Cs3Na6SbAs2O12 (space group I222) | M05-2X | theoretical E_g (direct) 7.790 eV
PdSr₂RaO₅ (space group Immm, No. 71), +1.6% uniaxial strain along [010] | HSE06 hybrid DFT (remark: doubtful) | theoretical E_g (direct) 1.439 eV
Ge₂Bi₂Se₅, 2D slab | HSE12s | theoretical E_g (direct) 1.100 eV
Te₂SeSO₈ (space group Cm, No. 8), +1% uniaxial strain along [010] | GW (G0W0@r²SCAN) | theoretical E_g (direct) 4.667 eV
Fr3HBr2 (space group P-3m1), on the lattice of Fr3HCl2 | HLE17 | theoretical E_g (direct) 4.446 eV
Sc₄P₂Se₃ (space group C2/m, No. 12) | DFT-LDA | theoretical E_g (direct) 0.792 eV
ScNbO4 (space group P-4m2) | evGW0@r²SCAN | theoretical E_g (direct) 3.509 eV; vs measured: ScNbO4 (monoclinic wolframite-type, P2/c): band gap 4.8 eV (powder, UV-vis diffuse reflectance)
SrSbS₄ (space group P-1, No. 2) | evGW0@r²SCAN | theoretical E_g (direct) 2.072 eV
BiCsTe₂ (space group R3m, No. 160) | B3PW91 | theoretical E_g (direct) 2.275 eV
Bi₂O₂Se (space group I4/mmm, No. 139), +2.25% shear strain between [001] and [100] | HISS+SOC | theoretical E_g (direct) 1.778 eV
ZnKCl₃ (space group Pm-3m, No. 221) | LAK | theoretical E_g (direct) 3.182 eV
C₈H₆N₂O₂S₄ (space group P-1, No. 2) | DFT-LDA | theoretical E_g (direct) 1.217 eV
Ga₄P₃Bi (space group I-42m, No. 121) | B3LYP | theoretical E_g (direct) 1.506 eV | median optical transition energy E_med 4.677 eV
double perovskite BiCuCs₂Cl₆ | HSE06 hybrid DFT | theoretical E_g (direct) 3.182 eV
Al₂Ca₂Se₅ (space group P-3m1, No. 164) | HSE06+D3 | theoretical E_g (direct) 1.760 eV | polycrystalline shear modulus in the Voigt-Reuss-Hill approximation 16.90 GPa | Hill-averaged Young's modulus 42.80 GPa | elastic modulus C11 80.24 GPa | elastic modulus C12 29.63 GPa | elastic modulus C13 12.10 GPa
Al4PAs3 (space group Amm2) | HSE06@PBE | theoretical E_g (direct) 2.072 eV
Ta₂PbO₂F₈ (space group P-1, No. 2) | rev-vdW-DF2 | theoretical E_g (direct) 4.608 eV
CH₈N₄O₄S (space group P-1, No. 2) | DD-r²SCANH | theoretical E_g (direct) 9.630 eV
Hg₂Cd₂MgSe₅ (space group I-4m2, No. 119), +1.6% biaxial strain in the (001) plane | SCAN | theoretical E_g (direct) 0.364 eV
Ag₂MgSiOSe₃ (space group Cm, No. 8) | HSE06 hybrid DFT | theoretical E_g (direct) 1.348 eV
C16H48Ge4Al2P2 (space group P-1) | BLYP+D3(BJ) | theoretical E_g (direct) 4.035 eV
CSe2 (space group P42/mnm) | rVV10 | theoretical E_g (direct) 1.967 eV
perovskite MgKF₃ (space group Pm-3m, No. 221) | AM05 | theoretical E_g (direct) 7.349 eV
β-cristobalite SiO₂ (space group I-42d, No. 122) | HSE06 hybrid DFT | theoretical E_g (direct) 7.589 eV; vs measured: SiO2 (P42/mnm): optical gap 8.75 eV (single crystal, 290 K, optical absorption threshold)
Zn₃S₂Se (space group P6₃mc, No. 186), at 2 GPa | HSE06 hybrid DFT | theoretical E_g (direct) 2.898 eV | median optical transition energy E_med 7.297 eV
double perovskite TaLa₂LiO₆, at 3 GPa | revPBE0 (remark: doubtful: the step to a band edge, which was taken from another method's bands, may not hold here) | theoretical E_g (direct) 6.520 eV
SbAlO3 (space group R3m) | HSE06 hybrid DFT | theoretical E_g (direct) 4.309 eV
NaCs₂SbO₄ (space group I-4, No. 82), at 2 GPa | revM11 | theoretical E_g (direct) 9.939 eV
Cd2SSe (space group P3m1) | HSE06 hybrid DFT | theoretical E_g (direct) 1.449 eV
C₆H₅BrN₂ (space group P-1, No. 2), at 4 GPa | HISS+SOC | theoretical E_g (direct) 3.180 eV
Ag₂CaBaAs₂ (space group P-3m1, No. 164), +0.75% uniaxial strain along [11-20] | AM05 (remark: doubtful: the gap is so narrow that the bands may be crossed or inverted) | theoretical E_g (direct) 0.035 eV
Cs₂PoI₆ (space group Fm-3m, No. 225) | DFT (PBEsol) | theoretical E_g (direct) 1.688 eV